DFT results

Calculations on a 2D sheet of Bi5SbS3Te6 with HSE03 yield a theoretical widest DOS gap near the Fermi level EF of 1.009 eV and a theoretical highest occupied to lowest unoccupied eigenvalue gap of 1.009 eV.
In experiments on undoped Ge0.8Si0.2 (diamond, random alloy, Fd-3m), the band gap is 0.85 eV (300 K). With r2SCAN meta-GGA, we obtain for a neutral germanium monovacancy (site 4 of 4) in monoclinic ordered Ge0.8Si0.2 (C2/m) (supercell size: 30 atoms) a theoretical widest DOS gap near the Fermi level EF of 0.225 eV and a theoretical highest occupied to lowest unoccupied eigenvalue gap of 0.000 eV.
With DSH, we obtain for orthorhombic SnTeS4 (Pmn2_1) a theoretical widest DOS gap near the Fermi level EF of 1.287 eV and a theoretical highest occupied to lowest unoccupied eigenvalue gap of 1.287 eV.
Calculations on In substituting for Cd (site 2 of 5) in Cd7ZnS8 (Amm2) (1 in 14) with DFT-LDA yield a theoretical widest DOS gap near the Fermi level EF of 0.704 eV and a theoretical highest occupied to lowest unoccupied eigenvalue gap of 0.000 eV.
When undoped Cu2CdSiS4 (wurtz-stannite, Pmn21) is measured, the band gap is 2.45 eV (300 K, indirect). With HSE06 hybrid DFT, we obtain for Au substituting for Si in Cu2CdSiS4 (Pmn21) (1 in 4) a theoretical widest DOS gap near the Fermi level EF of 1.643 eV and a theoretical highest occupied to lowest unoccupied eigenvalue gap of 0.000 eV.
With HSE06 hybrid DFT, we obtain for a neutral barium monovacancy in orthorhombic BaLaNO (Pmc2_1) (supercell size: 32 atoms) a theoretical widest DOS gap near the Fermi level EF of 1.135 eV, a theoretical highest occupied to lowest unoccupied eigenvalue gap of 1.135 eV, a total magnetic moment per cell of 2 Bohr magnetons and a largest atomic spin magnetic moment of 0.763 Bohr magnetons.
Calculations on a mercury substitutional on cadmium in monoclinic Cu2CdGeS2Se2 (C2) (substituted fraction x = 1/4) with DD-r²SCANH+SOC yield a theoretical widest DOS gap near the Fermi level EF of 0.958 eV and a theoretical highest occupied to lowest unoccupied eigenvalue gap of 0.958 eV.
With DD-r²SCANH, we obtain for a neutral lanthanum-on-niobium antisite defect in tetragonal La2NbO5 (I4/m) (supercell size: 32 atoms) a theoretical widest DOS gap near the Fermi level EF of 3.145 eV and a theoretical highest occupied to lowest unoccupied eigenvalue gap of 3.145 eV.
Measurements on Cu3V2O8 (phase not stated) find a band gap of 2.0 eV (n-type, approximate). With PBE0-1/3, we obtain for a manganese substitutional on copper (site 1 of 2) in β-Cu3V2O8 (substituted fraction x = 1/6) (remark: not the ground state; doubtful) a theoretical widest DOS gap near the Fermi level EF of 3.059 eV.
With r²SCAN+rVV10, we obtain for titanite-type CaGe2O5 (C2/c) a theoretical widest DOS gap near the Fermi level EF of 3.539 eV and a theoretical highest occupied to lowest unoccupied eigenvalue gap of 3.539 eV.
Measurements on BaMoO4 (I41/a) find an optical gap of 4.43 eV (at an unstated temperature, by optical absorption, on a single crystal). With HSE06 hybrid DFT, we obtain for a calcium substitutional on molybdenum in monoclinic BaMoO4 (C2/c) (substituted fraction x = 1/4) (remark: doubtful) a theoretical widest DOS gap near the Fermi level EF of 2.876 eV.
With RS-DDH, we obtain for rhombohedral ScZn2SbO6 (R3) a theoretical widest DOS gap near the Fermi level EF of 5.134 eV and a theoretical highest occupied to lowest unoccupied eigenvalue gap of 5.134 eV.